Computed values

Dy3EuZn5Si6 in Cmc21 by PBE+U → lattice parameter along the a axis 4.188 Å, cell length b 18.59 Å, lattice parameter c 15.25 Å
CuNi2P2O8 in P21/c by PBE+U → lattice parameter along the a axis 4.735 Å, cell length b 9.583 Å, lattice parameter c 7.992 Å, ∠(a, c) of the conventional cell 125.8 deg
8H-silicon carbide, -1.5% [11-20] uniaxial strain by PBE → lattice parameter along the a axis 3.091 Å, lattice parameter c 20.27 Å, crystallographic density Dx 3.205 g/cm^3, average nearest-neighbor distance 1.883 Å, minimum first-shell coordination distance d_min of Si 1.883 Å, largest Si–ligand distance in the first coordination shell 1.902 Å [experiment: unstrained SiC (6H, P63mc): density = 3.22 g/cm³ (ceramic, hot pressed, 92% 6H with minor other polytypes, minimal porosity); unstrained SiC (8H, P63mc): a = 3.078, c = 20.108 Å]
w-boron nitride by PBEsol → lattice parameter along the a axis 2.542 Å, lattice parameter c 4.205 Å, crystallographic density Dx 3.502 g/cm^3, average nearest-neighbor distance 1.560 Å [experiment: a = 2.55, c = 4.215 Å (wurtzite (B4), X-ray powder diffraction), density = 3.49 g/cm³ (wurtzite, 296 K)]
BiSbAs2O8 in Pm, +1% [001] uniaxial strain by rVV10 → lattice parameter along the a axis 4.805 Å, cell length b 7.241 Å, lattice parameter c 5.262 Å, crystallographic density Dx 5.555 g/cm^3, average nearest-neighbor distance 1.792 Å, minimum first-shell coordination distance d_min of O 1.702 Å
Hf5C2N3 in I4/mmm by PBEsol → lattice parameter along the a axis 3.208 Å, lattice parameter c 22.72 Å, crystallographic density Dx 13.62 g/cm^3, average nearest-neighbor distance 2.241 Å, minimum first-shell coordination distance d_min of C 2.225 Å, largest C–ligand distance in the first coordination shell 2.299 Å
Au4Ag5Sn3 in P3m1, biaxially strained by -1.2% in the (0001) plane by PBEsol → lattice parameter along the a axis 4.657 Å, lattice parameter c 11.70 Å, crystallographic density Dx 12.72 g/cm^3, average nearest-neighbor distance 2.838 Å, minimum first-shell coordination distance d_min of Au 2.820 Å, largest Au–ligand distance in the first coordination shell 3.386 Å
Al7P3As4 in C2, biaxially strained by +1% in the (001) plane by PBE → lattice parameter along the a axis 12.72 Å, cell length b 5.690 Å, lattice parameter c 8.835 Å, crystallographic density Dx 3.050 g/cm^3, average nearest-neighbor distance 2.423 Å, minimum first-shell coordination distance d_min of As 2.477 Å
cadmium metastannate in R32, biaxially strained by +3% in the (11-20) plane by PBE → lattice parameter along the a axis 5.714 Å, lattice parameter c 15.02 Å, crystallographic density Dx 6.758 g/cm^3, average nearest-neighbor distance 2.134 Å, minimum first-shell coordination distance d_min of Cd 2.213 Å, largest Cd–ligand distance in the first coordination shell 2.245 Å [experiment: unstrained CdSnO3 (perovskite type, Pnma): density = 7.615 g/cm³ (X-ray cell volume)]
TiMoS4 in P2/m by PBE+D3(BJ) → lattice parameter along the a axis 5.603 Å, cell length b 3.241 Å, lattice parameter c 6.177 Å, crystallographic density Dx 4.230 g/cm^3, average nearest-neighbor distance 2.404 Å, ∠(a, c) of the conventional cell 107.8 deg
SrNbO2Se in P4/mmm, 15 GPa by LDA → lattice parameter along the a axis 3.945 Å, lattice parameter c 4.875 Å, crystallographic density Dx 6.380 g/cm^3, average nearest-neighbor distance 2.229 Å, minimum first-shell coordination distance d_min of Nb 1.972 Å, largest Nb–ligand distance in the first coordination shell 1.972 Å
orthorhombic ZnGeN2 in Pna21 by PBE → lattice parameter along the a axis 5.511 Å, cell length b 6.496 Å, lattice parameter c 5.249 Å, crystallographic density Dx 5.869 g/cm^3, average nearest-neighbor distance 1.919 Å, minimum first-shell coordination distance d_min of N 1.873 Å [experiment: a = 5.467, b = 6.446, c = 5.191 Å (powder XRD, on the paper's own axes)]
MgInAlO4 in R3m, +1.6% biaxial strain in the (0001) plane by PBEsol → lattice parameter along the a axis 3.338 Å, lattice parameter c 24.83 Å, crystallographic density Dx 4.785 g/cm^3, average nearest-neighbor distance 1.948 Å, minimum first-shell coordination distance d_min of Al 1.844 Å, largest Al–ligand distance in the first coordination shell 1.927 Å
W2CrMoO12 in Imm2 by PBEsol → lattice parameter along the a axis 7.359 Å, cell length b 7.386 Å, lattice parameter c 8.030 Å, crystallographic density Dx 5.384 g/cm^3, average nearest-neighbor distance 1.771 Å
ordered Sn0.6Si0.4 in Cm, biaxially strained by -3% in the (001) plane by r2SCAN → lattice parameter along the a axis 13.84 Å, cell length b 4.197 Å, lattice parameter c 10.61 Å, crystallographic density Dx 4.998 g/cm^3, average nearest-neighbor distance 2.500 Å, minimum first-shell coordination distance d_min of Sn 2.539 Å
HfZrO4 in Pc, +1.5% biaxial strain in the (100) plane by PBE → lattice parameter along the a axis 5.110 Å, cell length b 5.295 Å, lattice parameter c 5.432 Å, crystallographic density Dx 7.649 g/cm^3, average nearest-neighbor distance 2.093 Å, minimum first-shell coordination distance d_min of O 2.055 Å
PbSO3 in P21/m, +0.75% biaxial strain in the (010) plane by PBEsol → lattice parameter along the a axis 4.508 Å, cell length b 5.290 Å, lattice parameter c 6.364 Å, crystallographic density Dx 6.538 g/cm^3, average nearest-neighbor distance 1.749 Å, minimum first-shell coordination distance d_min of O 1.542 Å [experiment: PbSO3 (P21/m): a = 4.542, b = 5.333, c = 6.413 Å (single crystal, X-ray diffraction, on the paper's own axes); unstrained PbSO3 (scotlandite, P21/m): density = 6.37 g/cm³ (measured specific gravity)]
Mo2As2O in R-3m, +3% [0001] uniaxial strain by r2SCAN → lattice parameter along the a axis 4.239 Å, lattice parameter c 19.77 Å, crystallographic density Dx 5.794 g/cm^3, average nearest-neighbor distance 2.115 Å, average lateral strain -0.191 %
AuCr2GaO4 in C2/m, biaxially strained by +2% in the (001) plane by PBEsol (remark: not the ground state) → lattice parameter along the a axis 12.88 Å, cell length b 2.986 Å, lattice parameter c 4.920 Å, crystallographic density Dx 7.710 g/cm^3, average nearest-neighbor distance 2.002 Å, minimum first-shell coordination distance d_min of O 1.941 Å
NbWV2O8 in Cmm2, -1.2% biaxial strain in the (100) plane by PBEsol → lattice parameter along the a axis 6.658 Å, cell length b 6.609 Å, lattice parameter c 5.649 Å, crystallographic density Dx 6.768 g/cm^3, average nearest-neighbor distance 1.926 Å, minimum first-shell coordination distance d_min of V 1.867 Å
Fe2Pt3Ni3 in P4mm, biaxially strained by -2% in the (001) plane by PBEsol → lattice parameter along the a axis 3.673 Å, lattice parameter c 7.348 Å, crystallographic density Dx 14.63 g/cm^3, average nearest-neighbor distance 2.518 Å, minimum first-shell coordination distance d_min of Pt 2.555 Å, largest Pt–ligand distance in the first coordination shell 2.758 Å
IrCuGa6 in P-6m2, at 4 GPa by PBEsol → lattice parameter along the a axis 4.303 Å, lattice parameter c 7.688 Å, crystallographic density Dx 9.079 g/cm^3, average nearest-neighbor distance 2.498 Å, average Cu-site bond length (11 nearest neighbors) 2.660 Å
MoRu2Al in Fm-3m, 9 GPa by PBEsol → lattice parameter along the a axis 5.992 Å, crystallographic density Dx 10.04 g/cm^3, average nearest-neighbor distance 2.595 Å, minimum first-shell coordination distance d_min of Ru 2.595 Å, largest Ru–ligand distance in the first coordination shell 2.595 Å, (V − V0)/V0 -3.101 %
TaMoS4 in P-6m2, 6 GPa by PBE+D3(BJ) → lattice parameter along the a axis 3.172 Å, lattice parameter c 11.42 Å, crystallographic density Dx 6.757 g/cm^3, average nearest-neighbor distance 2.412 Å, minimum first-shell coordination distance d_min of Mo 2.393 Å, largest Mo–ligand distance in the first coordination shell 2.393 Å